crystal	space group	case	theory	remark	result	experiment
ScPtSb	F-43m	on the lattice of ScNiSb	PBEsol	-	average nearest-neighbour interatomic distance 2.612 angstrom; mean Pt-site bond distance (CN = 8) 2.612 angstrom	-
WMo3S3Se5	P3m1	-3.6% biaxial strain in the (0001) plane, other dimensions held	PBE+D3(BJ)	-	average nearest-neighbour interatomic distance 2.443 angstrom; shortest center-to-vertex distance in the S coordination polyhedron 2.381 angstrom; maximum distance from S to its first-shell neighbors 2.392 angstrom	-
tetragonal ordered Ba0.5Sr0.5F2	P4/nmm	+0.5% biaxial strain in the (001) plane	PBEsol	-	E(ε) − E(0) 0.142 meV atom⁻¹; mean in-plane normal stress in the tension-positive convention 0.565 GPa	-
rutile SnO2	P42/mnm	+1% biaxial strain in the (001) plane	rigid-ion Morse (force field)	-	E(ε) − E(0) 2.993 meV atom⁻¹; mean in-plane normal stress in the tension-positive convention 3.946 GPa	-
alpha-Ta2C	-	at 15 GPa	PBE	-	mean atomic volume 13.3 Å^3/atom	Ta2C (P-3m1) at ambient pressure: volume = 13.77 Å³/atom (293 K, diffraction)
rhombohedral CrNbCN	R3m	-	PET-OMat-S (machine-learned potential)	-	incompressibility 256 GPa	-
cubic BaSrHfSnO6	F-43m	-	LDA	-	conduction-band effective mass 0.36 m_0	-
zinc blende Si0.5Ge0.5	-	-	PBEsol	-	incompressibility 81 GPa	-
orthorhombic MnCoPtPd	Pmm2	-1.5% uniaxial strain along [100]	PBEsol	-	calculated electronic band gap 0.00 eV	-
cubic TmP	Fm-3m	-	PBEsol	doubtful: the cells may be in different spin or electronic states, so their differences needn't come from the stated change	near-Fermi-level density of states (DOS, window half-width ≈ 0.2 eV) 4.441 states/eV per atom; mean magnitude of the group velocity on the Fermi surface 0.807 10⁵ m/s; DOS spin polarization near EF -89.07 %; maximum local spin moment 1.536 μ_B	-
EuSmCo5Zn2	R-3m	-	PBE+U	-	E_form -0.06 eV/atom	-
rhombohedral ordered RuGe0.25Si0.75	R3	-	MACE-MPA-0 (machine-learned potential)	-	mean atomic volume 13.6 Å^3/atom	-
monoclinic NbWV2O8	P2/m	-1% uniaxial strain along [100]	revPBE	-	net spin moment 0.35 μ_B/atom	-
2H-SnS2	P-3m1	at 6 GPa	PBE+D3(BJ)	-	mean atomic volume 19.9 Å^3/atom	-
tetragonal Sr2TiSnO6	P4/m	-	PBE	-	a-axis lattice constant 5.652 angstrom; cell parameter along the c axis 4.074 angstrom; density ρ 5.586 g/cm3; average nearest-neighbour interatomic distance 2.126 angstrom; shortest center-to-vertex distance in the Ti coordination polyhedron 1.967 angstrom; maximum distance from Ti to its first-shell neighbors 2.037 angstrom	-
tetragonal TiNi2AuZn2	P4mm	-	PET-OMAD-S (machine-learned potential)	-	mean atomic volume 13.2 Å^3/atom	-